DFT results

SrLaAgSe3 (space group P21/m) was studied in r²SCAN, where its electron effective mass equals 0.42 m₀. Within HSE06, the (1 0 0) face of Cd5S3SeTe (space group Imm2) (4.3 Å thick) is found to have a calculated minimum direct band gap of 2.337 eV. Within PBEsol, the (0 1 0) face of BaSr5O6 (space group C2/m) (5.5 Å thick) is found to have an electron affinity χ of 1.95 eV. A (0001) slab of Ca3Mg4Y2 (thickness ≈ 10 Å, indices referred to the ordered cell, Na substituted for the outermost Ca) was studied in r²SCAN, where its E_vac − E_F equals 2.71 eV. The point defect Al_Zn in MnZnTi2O6 (space group R3) (1 out of 4) was studied in r²SCAN, where its largest atomic spin magnetic moment equals 4.218 μB. CuGeAsS (space group R3m) was studied in PBEsol, where its V/N equals 19.7 Å3/atom. Within HSE06, the (100) surface of In2PAs (space group Pmn21) (6.3 Å film) is found to have a calculated minimum direct band gap of 1.145 eV. Within r²SCAN, In substituting for Ga in Mg2Rh5GaB2 (space group P4/mbm) (1 in 4) is found to have a length of lattice vector a of 9.391 Å, a cell length c of 2.921 Å, a mean dopant-site bond length (CN = 8) of 2.650 Å and a relative change in volume per atom of 1.604 %. Within r2SCAN+D3(BJ), the neutral point defect Ti_i in Hf3TiS4Se4 (space group P-3m1) (36-atom cell, μ_i = μ_i(pure element)) is found to have an E_form of -1.22 eV. The (1 1 0) face of Ru4Rh5 (space group I4/mmm) (11.3 Å thick) was studied in PET-OMAD-S (machine-learned potential), where its surface formation energy equals 3.27 J m-2. The neutral point defect Kr_i in Y5TeSe5 (space group P-1) (calculated in a cell of 33 atoms) was studied in HSE06, where its DOS within ~0.4 eV of E_F equals 0.290 states/eV per atom. Within HSE12s, Sc3GeS2 (space group P-3m1) is found to have a DOS within ~0.4 eV of E_F of 0.307 states/eV per atom. MnGaSi (space group I4/mmm) was studied in HSE06, where its DOS within ~0.4 eV of E_F equals 0.225 states/eV per atom. Within r²SCAN, S substituting for O in a sheet of NiO2 (1 in 24) is found to have an energy of substitution of 1.17 eV. The point defect Cd_Sb in Ti2PSb (space group P63/mmc) (x_Cd = 25%) was studied in LDA, where its DOS within ~0.4 eV of E_F equals 0.611 states/eV per atom. Within PBEsol, the (1 0 1) face of Ni2Cu (space group I41/amd) (10.3 Å thick) is found to have a DOS within ~0.2 eV of E_F of 1.352 states/eV per atom, a DOS spin polarization near E_F of -69.61 % and a largest atomic spin magnetic moment of 0.730 μB. The point defect C_N (site 2 of 5) in aluminum nitride (space group R3m) (1 out of 35) was studied in SCAN (remark: doubtful: it includes the strain energy of another functional's geometry), where its energy of substitution equals 5.12 eV. Pt3Bi2Se2 (space group I213) was studied in r²SCAN, where its DOS within ~0.4 eV of E_F equals 0.241 states/eV per atom. The (0 1 0) face of silver(II) fluoride (space group Pbcn) (5.3 Å thick) was studied in AM05, where its calculated energy band gap equals 0.28 eV. Experimentally, bulk AgF2 (alpha-AgF2, Pbca) has a band gap of 2.2 eV (ceramic, spectroscopic ellipsometry). HfZrCoNi (space group Amm2) was studied in PET-OMat-S (machine-learned potential) (remark: without LO-TO splitting), where its top zone-centre optical mode equals 210 1/cm. Within PBEsol, the (1 0 1) face of Sr5Mg4Zn (space group P4/mmm) (15.9 Å thick) is found to have a DOS within ~0.2 eV of E_F of 0.986 states/eV per atom. Within r²SCAN, AgSbH6 (space group Fm-3m) is found to have an E_form of 0.43 eV per atom. Within HSE06, a (001) slab of Lu2ZrO5 (thickness ≈ 11 Å, indices referred to the ordered cell, Sc substituted for the outermost Lu) is found to have a calculated energy band gap of 4.97 eV. The (10-11) surface of Ir2Cu3 (space group R-3m) (4.6 Å film) was studied in HSE06, where its DOS within ~0.2 eV of E_F equals 0.526 states/eV per atom.